Simulation summary

At the GW (G₀W₀@HSE06) level, thortveitite-type In2Si2O7 (under 10 GPa pressure) shows a theoretical lowest direct bandgap of 6.252 eV and a median energy of optical excitations of 14.71 eV.
According to TM, C8H4N2 (P21/c) (under 1.5 GPa pressure) has a theoretical lowest direct bandgap of 3.225 eV.
According to HSE06 hybrid DFT, MgTiF6 (P-31c) has a theoretical lowest direct bandgap of 6.978 eV and a median energy of optical excitations of 11.42 eV.
According to HSE06+D3, C14H4Br10 (P-1) (under 3 GPa pressure) has a theoretical lowest direct bandgap of 3.623 eV and a hole conductivity effective mass (directional harmonic mean) of 1.969 m_0.
At the CAM-B3LYP level, Ga2TeSe4 (I4/m) (uniaxial ε_[001] = +2%, ε⊥ = 0) shows a theoretical lowest direct bandgap of 5.011 eV, a strain energy of 2.447 meV per atom and a uniaxial stress (+ tensile, − compressive) of 1.554 GPa.
According to SOGGA11-X, C10H5F5Fe (P21/m) (under 2 GPa pressure) has a theoretical lowest direct bandgap of 7.115 eV.
At the DFT (PBEsol) level, wurtzite-stannite Cu2ZnSiSe4 shows a theoretical lowest direct bandgap of 0.486 eV. Experiment gives it a smallest direct gap of 2.35 eV (wurtz-stannite, 300 K).
At the HSE06 hybrid DFT level, Hg2SiTe4 (I-42m) shows a theoretical lowest direct bandgap of 1.401 eV.
According to DD-RSH-CAM, C20H18N4 (P-1) has a theoretical lowest direct bandgap of 4.139 eV.
According to SCAN+rVV10, Sr2TeI2 (R-3m) has a theoretical lowest direct bandgap of 3.647 eV.
According to HSE06 hybrid DFT, ScTiO3 (Pmn21) has a theoretical lowest direct bandgap of 1.012 eV.
At the evGW@r2SCAN level, Ba2HgAs2 (Cmc21) (-1.6% biaxial strain in the (001) plane) shows a theoretical lowest direct bandgap of 0.480 eV.
At the HSE06 hybrid DFT level, CsK2AsO4 (I-42m) (uniaxial [110] strain of -1%) shows a theoretical lowest direct bandgap of 5.210 eV, a hole conductivity effective mass (directional harmonic mean) of 3.640 m_0, a strain energy of 0.101 meV per atom and a uniaxial stress (+ tensile, − compressive) of -0.149 GPa.
At the DSH level, C18H8N4O2 (P21/c) (under 4 GPa pressure) shows a theoretical lowest direct bandgap of 2.285 eV.
At the HSE06 hybrid DFT level, InGa4As4Sb (Cm) shows a theoretical lowest direct bandgap of 0.750 eV.
According to LDA+U, Ti2SiGeO8 (Pmma) has a theoretical lowest direct bandgap of 1.447 eV.
At the HSE06 hybrid DFT level, Cu3N (Pm-3m) (under +5.4% shear between [001] and [110]) shows a theoretical lowest direct bandgap of 1.398 eV, a strain energy of 2.876 meV per atom and a τ_shear of 1.232 GPa. Experiment gives Cu3N (Pm-3m) a smallest direct gap of 1.77 eV (direct Tauc gap, N-rich film sputtered in N2+Ar at 3.5 Pa, surface oxidised, transmission).
According to r2SCANh, alpha-SnSe (uniaxial [001] strain of +1.5%) has a theoretical lowest direct bandgap of 1.591 eV. Experiment gives unstrained SnSe (orthorhombic layered Pmcn, Pnma) a smallest direct gap of 1.05 eV (300 K, polarised white-light reflection/transmission).
At the HSE06+D3 level, C8H2F4O4 (C2/m) (at 4.5 GPa) shows a theoretical lowest direct bandgap of 5.308 eV and a hole conductivity effective mass (directional harmonic mean) of 3.946 m_0.
At the HSE06 hybrid DFT level, Pb2CdSnSe4 (P3m1) (on the lattice of Pb2CdZnSe4) shows a theoretical lowest direct bandgap of 1.451 eV.
According to HSE06 hybrid DFT, Ga3Al2P4Sb (Imm2) (+4.5% biaxial strain parallel to (001)) has a theoretical lowest direct bandgap of 1.326 eV, a strain energy of 34.18 meV per atom and an avg. in-plane stress (+ = tension) of 5.217 GPa.
According to mBJ, TiSn3S6Se2 (C2) (under 1.5 GPa pressure) has a theoretical lowest direct bandgap of 0.828 eV.
At the HSE06 hybrid DFT level, LiNbIrTl (F-43m) shows a theoretical lowest direct bandgap of 1.576 eV and a hole conductivity effective mass (directional harmonic mean) of 0.305 m_0.
According to DFT (PBEsol), K2AcBiS4 (P2/m) has a theoretical lowest direct bandgap of 2.148 eV.
At the M11 level, Na2HgSiS3Se (Cm) shows a theoretical lowest direct bandgap of 7.058 eV.
At the TPSSh level, C8H6Se2 (P21/c) (in the C8H6S2 lattice) shows a theoretical lowest direct bandgap of 3.010 eV.
At the HSE06 hybrid DFT level, Bi2Ge2Se7 (C2/m) shows a theoretical lowest direct bandgap of 0.663 eV.
At the HSE03 level, In5PAs4 (Imm2) shows a theoretical lowest direct bandgap of 0.410 eV.
According to rev-vdW-DF2, S8O (Pca21) (under 8 GPa pressure) has a theoretical lowest direct bandgap of 1.480 eV.
At the DFT (PBEsol) level, MgCd2Sn2O5 (Cm) shows a theoretical lowest direct bandgap of 1.272 eV.
According to TPSSh, S (C2/c) (+0.75% biaxial strain parallel to (100)) has a theoretical lowest direct bandgap of 3.157 eV.
According to HSE06 hybrid DFT, Na2HfF6 (Immm) has a theoretical lowest direct bandgap of 8.722 eV.